Task: estimate the r2SCAN result for scheelite-type calcium molybdate in I41/a.
Answer: polycrystalline shear modulus G 40.8 GPa, orientation-averaged Young's modulus 105 GPa, isotropic Poisson's ratio 0.292, C11 152 GPa, C12 65.2 GPa and C13 50.1 GPa
Experiment gives it a shear modulus of 39.9 GPa (powellite, single crystal, 298 K, isotropic average), a Young's modulus of 103 GPa, a Poisson's ratio of 0.286 (tetragonal, single crystal, 298 K, Hill average of single-crystal constants, adiabatic, ultrasonic pulse), a C11 of 144 GPa (powellite, single crystal, 298 K), a C12 of 65 GPa (powellite, single crystal, 298 K) and a C13 of 48.43 GPa (single crystal).

Q: What does r2SCAN+D3 give for cubic potassium tantalum oxide?
A: The polycrystalline shear modulus G is 137 GPa, the orientation-averaged Young's modulus is 339 GPa, the isotropic Poisson's ratio is 0.234, the C11 is 473 GPa, the C12 is 82.8 GPa and the C13 is 82.8 GPa.
When it is measured, the shear modulus is 124 GPa, the Young's modulus is 316 GPa, the Poisson's ratio is 0.27, the C11 is 393.6 GPa and the C12 is 102.7 GPa (cubic perovskite, single crystal, Brillouin scattering).

Task: estimate the PBE0 result for lithium azide (LiN3) in C2/m.
Answer: polycrystalline shear modulus G 13.7 GPa, orientation-averaged Young's modulus 36.2 GPa, isotropic Poisson's ratio 0.326, C11 62.8 GPa, C12 20.6 GPa and C13 11.5 GPa

Task: estimate the vdW-DF3-opt2 result for half-Heusler ZrCoSb in F-43m.
Answer: polycrystalline shear modulus G 80.3 GPa, orientation-averaged Young's modulus 203 GPa, isotropic Poisson's ratio 0.262, C11 278 GPa, C12 74.2 GPa and C13 74.2 GPa
Experiment gives ZrCoSb (F-43m) a Young's modulus of 207 GPa (sound velocities).

Task: estimate the AM05 result for diiron arsenide (Fe2As) in P4/nmm.
Answer: polycrystalline shear modulus G 48.0 GPa, orientation-averaged Young's modulus 132 GPa, isotropic Poisson's ratio 0.374, C11 235 GPa, C12 114 GPa and C13 144 GPa

Task: estimate the r2SCANh result for spinel zinc chromite.
Answer: polycrystalline shear modulus G 82.3 GPa, orientation-averaged Young's modulus 218 GPa, isotropic Poisson's ratio 0.324, C11 291 GPa, C12 164 GPa and C13 164 GPa

Q: What does BLYP give for rocksalt silver(I) chloride in Fm-3m?
A: The polycrystalline shear modulus G is 6.02 GPa, the orientation-averaged Young's modulus is 17.1 GPa, the isotropic Poisson's ratio is 0.418, the C11 is 39.8 GPa, the C12 is 32.5 GPa and the C13 is 32.5 GPa.
In the lab, AgCl (Fm-3m) shows a shear modulus of 8.1 GPa (rocksalt), a Young's modulus of 20 GPa, a Poisson's ratio of 0.41 (cerargyrite), a C11 of 60.1 GPa (NaCl type, single crystal, 298 K) and a C12 of 36.2 GPa (single crystal, 293 K, ultrasonic).

Q: What does HSEsol give for dicalcium nitride (Ca2N) in R-3m?
A: The polycrystalline shear modulus G is 16.3 GPa, the orientation-averaged Young's modulus is 42.7 GPa, the isotropic Poisson's ratio is 0.311, the C11 is 112 GPa, the C12 is 30.4 GPa and the C13 is 5.1 GPa.

Task: estimate the revPBE+D3 result for wolframite indium tantalate in P2/c.
Answer: polycrystalline shear modulus G 68.9 GPa, orientation-averaged Young's modulus 182 GPa, isotropic Poisson's ratio 0.322, C11 245 GPa, C12 141 GPa and C13 139 GPa

Task: estimate the BEEF-vdW result for lanthanum orthophosphate (LaPO4) in P21/c.
Answer: polycrystalline shear modulus G 46.9 GPa, orientation-averaged Young's modulus 122 GPa, isotropic Poisson's ratio 0.295, C11 220 GPa, C12 66.0 GPa and C13 63.6 GPa
When it is measured, the shear modulus is 52 GPa (monazite), the Young's modulus is 151 GPa (polycrystal) and the Poisson's ratio is 0.28 (monazite).

Task: estimate the HSEsol result for orthorhombic gadolinium orthoferrite.
Answer: polycrystalline shear modulus G 93.4 GPa, orientation-averaged Young's modulus 243 GPa, isotropic Poisson's ratio 0.302, C11 314 GPa, C12 152 GPa and C13 156 GPa

Q: What does HSE06+D3 give for CaTi2O4-type magnesium chromite?
A: The polycrystalline shear modulus G is 114 GPa, the orientation-averaged Young's modulus is 291 GPa, the isotropic Poisson's ratio is 0.277, the C11 is 432 GPa, the C12 is 127 GPa and the C13 is 80.1 GPa.